Simulation summary

When Hf3NbO8 (No. 65) (ε_[010] = +3%, uniaxial) is calculated with PBEsol, the average volume per atom is 10.7 Å3/atom.
We ran HSE06 on Cd3Zn2Se3TeS (Cm) and found that its average volume per atom is 26.8 Å3/atom.
When L10 AuCu (P4/mmm) (+1.6% uniaxial strain along [110]) is calculated with rev-vdW-DF2, the average volume per atom is 14.8 Å3/atom. In experiments on unstrained AuCu (P4/mmm), the volume is 14.39 Å³/atom (diffraction).
We ran rVV10 on C4H20Cl6Ir2O6 (No. 2) (at 4 gigapascals) and found that its average volume per atom is 9.6 Å3/atom.
We ran HSE06 on Y2OsPt3Si4 (P-4m2) and found that its average volume per atom is 16.8 Å3/atom.
We ran Stillinger-Weber (force field) on CdHgS2 (No. 160) (+1.5% isotropic strain within the (10-10) plane) and found that its average volume per atom is 25.4 Å3/atom.
We ran MACE-MPA-0 (machine-learned potential) on BST 50/50 (No. 44) and found that its average volume per atom is 12.9 Å3/atom.
We ran r²SCAN+D4 on CuInSbO4 (Imma) and found that its average volume per atom is 13.4 Å3/atom.
We ran r2SCAN on SrCaAu2Si2 (P-3m1) and found that its average volume per atom is 23.3 Å3/atom.
When alpha-P3N5 (C2/c) is calculated with HSE06, the average volume per atom is 12.2 Å3/atom. When P3N5 (Imm2) is measured, the volume is 9.25 Å³/atom (diffraction).
We ran HSE06 on SrLa2SnO6 (No. 146) (R3 configuration, 67% heteroatomic pairs) (remark: doubtful: a label or description may not fit the structure that was computed) and found that its average volume per atom is 15.5 Å3/atom.
When Sr2CdO2I2 (No. 12) is calculated with rVV10, the average volume per atom is 26.2 Å3/atom.